HSE06@PBE gives Si2GeO6 [C2] a calculated bandgap energy of 6.5 eV. DFT-PBEsol predicts that LiAsF$_4$ [Cmmm] (at p = 8 GPa) has a calculated bandgap energy of 2.3 eV. DFT (LDA) gives Mn$_2$As [P4/nmm] a calculated bandgap energy of 0.0 eV. DFT-PBE predicts that Ta2NbC3 [P-3m1] (at 6 GPa) has a calculated bandgap energy of 0.0 eV. DFT-PBEsol predicts that MgHgZnTe3 [Cm] has a calculated bandgap energy of 0.6 eV. DFT-PBE gives ZrTi3O8 [I-42m] a calculated bandgap energy of 2.5 eV. rSCAN predicts that HfTlAlAs$_2$ [P$\bar{4}$m2] has a calculated bandgap energy of 0.0 eV. DFT-r2SCAN predicts that Sn3CO8 [P3m1] has a calculated bandgap energy of 0.5 eV. PBEsol+SOC gives InGaAl2P4 [P-42m] (-3.6% uniaxial strain parallel to [001]) a calculated bandgap energy of 1.4 eV. MS2 predicts that ordered W$_{0.5}$Mo$_{0.5}$Al$_5$ [P312] (at p = 16 GPa) has a calculated bandgap energy of 0.0 eV. rev-vdW-DF2 predicts that CdSnO$_2$ [Pm] has a calculated bandgap energy of 0.5 eV. GW (G0W0@PBEsol) predicts that MoSSe [P$\bar{6}$m2] (-0.8% [1$\bar{1}$00] uniaxial strain) has a calculated bandgap energy of 1.1 eV. As measured, MoSSe (P3m1) has an optical gap of 1.78 eV (film, 1 layer, 0 K, photoluminescence of the neutral exciton).